Simulation summary

* La₂CoSiO₆ (space group P4/mmm, no. 123): MACE-MPA-0 (machine-learned potential) (remark: without LO-TO splitting) highest-frequency Γ mode without LO–TO splitting 797 1/cm
* V4P2O (space group P-6m2), at 10 GPa: DFT (LDA) calculated E_g 0.0 eV
* RbAu₃PI (space group P3m1, no. 156), +4.5% shear, axes [112̄0] and [0001]: hybrid DFT (HSE06) calculated minimum vertical band gap 1.045 eV
* CdZn₂S₃ (space group P3m1, no. 156): HSE06+D3(BJ) calculated E_g 2.5 eV
* ScFe₆Ge₆ (space group P6/mmm, no. 191), +0.75% shear, axes [11̄00] and [112̄0]: DFT-PBE mean nearest-neighbour distance 2.524 Å, min. Fe–1NN distance 2.486 Å, longest Fe–X distance (X = first-shell neighbor) 2.650 Å
* FeB-type titanium monosilicide: PET-MAD-S 1.6 (machine-learned potential) cell volume per atom 15 Å³/atom
* cubic zirconium(IV) oxide (space group Fm3̄m, no. 225): DFT-PBE calculated minimum vertical band gap 3.751 eV; vs experiment: ZrO2 (monoclinic, P21/c): smallest direct gap = 5.3 eV (electron energy loss spectroscopy)
* ordered Sn₀.₂₅Si₀.₂₅Ge₀.₅ (space group P3m1, no. 156), -2% equibiaxial strain in (0001): DFT-PBE perpendicular strain ε_⊥ along the (0001) normal 0.806 %